Calculated properties

HfNi2Si2 (I4/mmm, tetragonal) (+0.75% [100] uniaxial strain) was studied in PBEsol+DMFT, where its largest lasting moment of a d shell in the paramagnet equals 0.058 μB, its largest instantaneous moment of a d shell equals 0.963 μB and its mass enhancement of the quasiparticles equals 1.135.

Within SCAN0, chloranil (C6Cl4O2) is found to have a calculated band gap of 3.43 eV.

Mg5ZnSe3Te3 (P3m1, trigonal) ((11-20) biaxial strain, ε = -1.5%) was studied in GGA-PBEsol, where its hole mass (harmonic mean over directions) equals 0.367 m_e, its energy relative to the unstrained cell equals 2.483 meV/atom and its mean in-plane stress, positive in tension equals -0.878 GPa.

Within MACE-MPA-0 (machine-learned potential), Ta2NbGe3C6 (P3m1, trigonal) is found to have an elastic constant C44 of 39.41 GPa, a Poisson's ratio (Hill average) of 0.358, a longitudinal speed of sound in a polycrystal of 5.814 km/s, a transverse speed of sound in a polycrystal of 2.735 km/s and an elastic Debye temperature of 389.3 K.

ordered Al0.5In0.5SiS3 (P312, trigonal) was studied in MACE-MPA-0+D3(BJ) (machine-learned potential), where its elastic constant C44 equals 4.79 GPa and its Poisson's ratio (Hill average) equals 0.256.

SrSbAsO6 (P-31m, trigonal) was studied in TASK, where its mean electron effective mass equals 0.71 m_e.

Within PET-OMat-S (machine-learned potential), ErAuCu4 (F-43m, cubic) is found to have a formation energy of -0.34 eV/atom.

Within r2SCAN+SOC, La2CrCu3P4 (P-4m2, tetragonal) is found to have a density of states within about 0.2 eV of the Fermi level of 0.287 states/eV per atom, a largest spin moment on one atom of 3.703 μB and a largest orbital moment on one atom, in size of 0.011 μB.

Sn2GeZnS4 (Pm, monoclinic) was studied in TPSSh, where its calculated smallest direct gap equals 1.292 eV.

Ca2TaPt4Si3 (P-4m2, tetragonal) was studied in rev-vdW-DF2, where its density of states within about 0.2 eV of the Fermi level equals 0.654 states/eV per atom.

Within LDA, WAu4 (I4/m, tetragonal) (-2% [100] uniaxial strain) (remark: doubtful: the average over energy may be far from the value at the Fermi level itself, and can even change the other way) is found to have a density of states within about 0.2 eV of the Fermi level of 0.959 states/eV per atom.

Within r²SCAN, ZnP2 (zinc diphosphide) (R3m, rhombohedral) ((11-20) biaxial strain, ε∥ = +1%, ε⊥ = 0) is found to have a density of states within about 0.2 eV of the Fermi level of 0.312 states/eV per atom, a mean Fermi velocity of 9.585 10⁵ m/s, an energy relative to the unstrained cell of 1.751 meV/atom and a mean in-plane stress, positive in tension of 1.851 GPa.

BiSe2 (bismuth diselenide) (P-1, triclinic) (under 2 GPa pressure) was studied in r2SCAN+D3(BJ), where its volume equals 27.5 Å³/atom.

Within HSE, post-perovskite CaPtO3 (under +0.75% shear between [100] and [010]) is found to have a calculated band gap of 3.02 eV.

SrCF (C2/m, monoclinic) was studied in GGA-PBEsol, where its lowest optical phonon at the zone centre (negative if imaginary) equals 78.23 cm⁻¹.

Within GGA-PBEsol, Co4Ga3Sn (P4/mmm, tetragonal) (+1.5% strain along [100], no Poisson relaxation) is found to have a density of states within about 0.2 eV of the Fermi level of 0.703 states/eV per atom, an energy relative to the unstrained cell of 2.189 meV/atom and a uniaxial stress, positive in tension of 3.663 GPa.

ordered Sn0.5Ge0.5Se0.5Te0.5 (R3m, rhombohedral) was studied in LDA, where its volume equals 25.5 Å³/atom.

AgCu3In (P-1, triclinic) was studied in MS-PBEl, where its density of states within about 0.2 eV of the Fermi level equals 0.293 states/eV per atom.

Within HSE, RbKNaSb (P63mc) is found to have a density of 2.806 g/cm³, a mean distance to the nearest neighbour of 3.498 Å, a lattice constant a of 5.675 Å, a lattice constant c of 11.43 Å and a shortest distance from Na to another atom of 3.276 Å.

Within r2SCAN+rVV10, MoSe2 (P-6m2) (at 2 GPa) is found to have a mean electron effective mass of 0.56 m_e. Measurements on MoSe2 (1H monolayer, P63/mmc) find an electron mass of 0.8 m_e (monolayer, temperature dependence of Shubnikov-de Haas oscillation amplitude).

Within LDA, Mn3Ge (P63/mmc) (at 12 GPa) is found to have a density of states within about 0.2 eV of the Fermi level of 1.490 states/eV per atom, a spin polarisation near the Fermi level of 48.57 % and a largest spin moment on one atom of 1.065 μB. In experiments on Mn3Ge (P63/mmc), the ordered moment is 2.5 μB (for Mn, roughly, at 100 K, by neutron diffraction, on a powder).

Ru5CoNi2 (I4/mmm, tetragonal) (under 16 GPa pressure) was studied in SCAN, where its net magnetic moment equals 0.23 μB/atom.

Within r²SCAN, ZrNb3Os (R3m, rhombohedral) is found to have a formation energy of -0.19 eV/atom.

R-diniobium pentoxide ((010) biaxial strain, ε = +2%) was studied in LAK, where its mean electron effective mass equals 0.77 m_e. Measurements on Nb2O5 (α) find an electron mass of 4 m_e (oxygen-deficient, n-type, Seebeck effect).